DFT results

Crystal; Space group; Case; Functional; Remark; V/N [Å³/atom]; experiment
ZrSi3O8; R3m; -; DFT-PBEsol; -; 20; -
beta-GaSe; P63/mmc; -; PBE+D3(BJ); -; 25; volume 24.13 Å³/atom (diffraction)
niobium diantimonide; C2/m, no. 12; -1.6% biaxial strain in the (010) plane; MACE-MPA-0 (machine-learned potential); -; 22; unstrained NbSb2 (C2/m): volume 22.25 Å³/atom (130 K, diffraction)
AuInSn3; Cc; +0.5% biaxial strain in the (100) plane; PET-MAD-S 1.6 (machine-learned potential); -; 25; -
Sn2S3Te; R-3m, no. 166; -2% uniaxial strain along [11-20]; DFT-PBEsol; -; 25; -
MoRh5; Cm; -; DFT (LDA); -; 14; -
YMoSi; P4/nmm, no. 129; -; SevenNet-0 (machine-learned potential); -; 20; -
AgY2Zn8In; Pmmm, no. 47; -; vdW-DF-C09; -; 17; -
In5AlP6; Pm, no. 6; +2% biaxial strain in the (001) plane; DFT-PBE; -; 26; -
Ti3Ni4; R-3, no. 148; -; MEAM (force field); -; 13; volume 13.03 Å³/atom (293 K, diffraction)
zinc-blende GaN; F-43m; +3% uniaxial strain along [111]; DFT-PBE; -; 12; unstrained GaN (P63mc): volume 11.52 Å³/atom (diffraction)
AlGaAs2; Cm; Cm order with 56% unlike pairs; GFN1-xTB (tight binding); -; 23; -
CrMoN2; Cm; -; DFT-PBEsol; -; 9; -
SiSn; F-43m, no. 216; -; GFN1-xTB (tight binding); -; 27; -
Pb2FeNbO6; Pmm2; spins ferromagnetic; LDA+U; doubtful; 13; -
InGa4Al3N8; Cm, no. 8; +1% uniaxial strain along [001]; DFT-PBE; -; 12; -